formula & symmetry & case & lab value & theory & remark & result \\
\hline
CrN & I4/mmm & +2.4% biaxial strain in the (001) plane, other dimensions held & unstrained CrN (orthorhombic, Pnma): ordered moment 2.4 μB (for Cr) & r2SCAN & - & maximum site-projected spin moment 2.570 μB \\
alpha-quartz SiO₂ & - & - & volume 12.58 Å³/atom (diffraction) & MACE-MPA-0+D3(BJ) (machine-learned potential) & - & volume 12.6 Å3/atom \\
wurtzite AlP & - & (0001) plane strained biaxially by +2% & - & PBEsol & - & relative change in the (0001) interplanar spacing -1.020 % \\
Ga₅PSb₄ & Imm2 & - & - & PBE & - & volume 28.0 Å3/atom \\
Al₂SrGe₂ & P3̄m1 & - & - & RPBE & - & volume 24.4 Å3/atom \\
Fe₂Sr₃O₅ & Immm & (001) in-plane biaxial strain of +1%, no out-of-plane cell relaxation & - & HSEsol & doubtful & net magnetization 0.80 μ_B/atom \\
Al₃InP₂As₂ & Pm & (001) in-plane biaxial strain of +2.4%, no out-of-plane cell relaxation & - & PBE & - & softest optical mode frequency at q = 0 (negative if unstable) 57.46 cm-1 \\
ZnSnO2 & Pm & - & - & BLYP & - & enthalpy of formation -1.34 eV atom⁻¹ \\
CuLu₃S₃Te₂ & P6̄2m & (101̄0) plane strained biaxially by +3% & - & MACE-MPA-0 (machine-learned potential) & - & strain energy 5.437 meV/atom; average in-plane normal stress (+ tensile, − compressive) 0.983 GPa \\
cubic ZrBaO₃ & Pm3̄m & (110) plane strained biaxially by +1% & - & AM05 & - & strain energy 2.697 meV/atom; average in-plane normal stress (+ tensile, − compressive) 2.998 GPa \\
VMoTiN₃ & Imm2 & under 6 GPa pressure & - & LDA & - & near-Fermi-level density of states (DOS, window half-width ≈ 0.2 eV) 0.616 states/eV per atom \\
ZrCuO₃ & R3 & - & - & SevenNet-0 (machine-learned potential) & not the ground state & softest optical mode frequency at q = 0 (negative if unstable) 39.40 cm-1 \\